First-principles data

compound, space group, system, functional, result, experiment
Cs2Na2IrO4, C2/m, -, r²SCAN, formation energy from the elements -1.41 eV/atom, -
ordered Sn0.25Ge0.75, P-4m2, (210) facet, r²SCAN, E_surf 0.97 J/m², -
Zr4CuAl, I422, -, "r²SCAN, from the optical spectrum", free-carrier plasma frequency ωp 2.31 eV, -
YMoO3, Pnma, -, r²SCAN+U, "Λ50 (r2SCAN+U phonon BTE, 300 K) 2.4 nm; four-phonon contribution to the total scattering rate of heat-carrying phonons at 300 K (BTE, r2SCAN+U) 26.3 %", -
tin selenide (SnSe), Pnma, -, perturbation theory (r²SCAN), clamped-ion permittivity ε∞ used for AMSET transport calculations 15.0, -
PrCoGe, P4/nmm, -, r²SCAN, V/N 20.5 Å3/atom, volume 19.67 Å³/atom (diffraction)
C15 HfW2, Fd-3m, -, r²SCAN+rVV10, shear modulus of elasticity 104 GPa; modulus of elasticity 272 GPa, -
Fe4Ni3, P-1, -, "r²SCAN+DMFT at 600 K with a fixed double counting, paramagnetic, with an assumed rate for phonons", ρ_DMFT(600 K) 76 μΩ-cm; paramagnetic-state thermoelectric power at 600 K from dynamical mean-field theory 0.0 μV/K, -
PbFCl-type lanthanum fluorosulfide, -, -, r²SCAN, formation energy from the elements -3.46 eV/atom, -
Ni7Cu2, P-31m, -, r²SCAN, shear modulus of elasticity 91 GPa; modulus of elasticity 237 GPa, -
Ca6Al7O16, I-43d, (310) surface, r²SCAN, E_surf 1.14 J/m², -
Ti6ON, P-31c, -, "r²SCAN, with independent particles", imaginary part of the film's refractive index at 248 nm 2.45; film RI at 248 nm 1.70, -
Pb(OH)I, Pnma, -, r²SCAN, formation energy from the elements -1.05 eV/atom, -
stannite CuZn2GaS4, -, -, strained cells' stresses (r²SCAN+rVV10), input longitudinal modulus for the AMSET calculation 134 GPa, -
CuAu-ordered copper gallium telluride, -, (113) facet, r²SCAN, E_surf 0.42 J/m², -
Zr5O2, C2/m, -, r²SCAN, shear modulus of elasticity 83 GPa; modulus of elasticity 210 GPa, -
Zn2TiON2, P63mc, -, r²SCAN, formation energy from the elements -1.26 eV/atom, -
Ba6Cd2Zn, Fmmm, (021) facet, r²SCAN, work function 2.47 eV, -
half-Heusler LiMgBi, -, gap: G0W0, "r²SCAN+rVV10 with the gap of G0W0 from r²SCAN, with independent particles", maximum principal long-wavelength index of refraction 3.03; WDD single-effective-oscillator energy Eo 3.8 eV, -
Ag2ZnSiO4, Pc, temperature: 300, HSE, "κL along c at 300 K (HSE06, phonon BTE) 1.04 W m-1 K-1", -
La2Ga2Se, R-3m, -, r²SCAN+D4, V/N 25.7 Å3/atom, -
Sc2SiSe, Cmcm, -, "Meep, on r²SCAN", wire-grid polarisation extinction ratio for 193 nm light 23.9 dB; wire grid polarizer transmission (193 nm) 30 %, -
CrTiTaO6, P-42_1m, -, r²SCAN+U, shear modulus of elasticity 117 GPa; modulus of elasticity 300 GPa, -
cristobalite-like GeSe2, I-42d, -, ensemble Monte Carlo (on r²SCAN's valleys corrected by HSE06), (v_peak − vd(2E_peak))/v_peak for electrons 19 %; peak electron drift velocity 0.52 10⁷ cm/s; field strength at which the electron drift velocity rises to 90% of its maximum 130 kV/cm; MC-simulated electron mobility μn along the applied field 54 cm² V⁻¹ s⁻¹; average carrier energy for electrons under a 20 kV/cm applied field 0.042 eV; average electron transit velocity for the first 50 nm traveled in a 20 kV/cm field 0.10 10⁷ cm/s, -
ThHf4N6, Cmcm, -, "r²SCAN+rVV10, for the best-conducting or the mean polarisation", energy of the first plasmon for the polarisation of highest conductivity or averaged over polarisations 2.03 eV, -
Cu2ZrTe3, C2/m, (40-1) facet, GGA-PBEsol, work function 4.40 eV, -
Zr4Zn2O, C2/m, -, isotropic Eliashberg theory in r²SCAN, superconducting critical temperature Tc from the isotropic Eliashberg equations 6.2 K, -
Ca2ZrO4, Pbca, -, r²SCAN, V/N 13.9 Å3/atom, -
DyCo3Si2, P6/mmm, -, r²SCAN, formation energy from the elements -0.60 eV/atom, -
Fe7Ge5O18, P1, -, r²SCAN+U+rVV10, K0 202 GPa, -
TiMo4, I4/m, -, r²SCAN, K0 236 GPa, -
Nb5Al2C3, R-3m, -, r²SCAN+rVV10, total magnetic moment per atom 0.00 μB/atom, -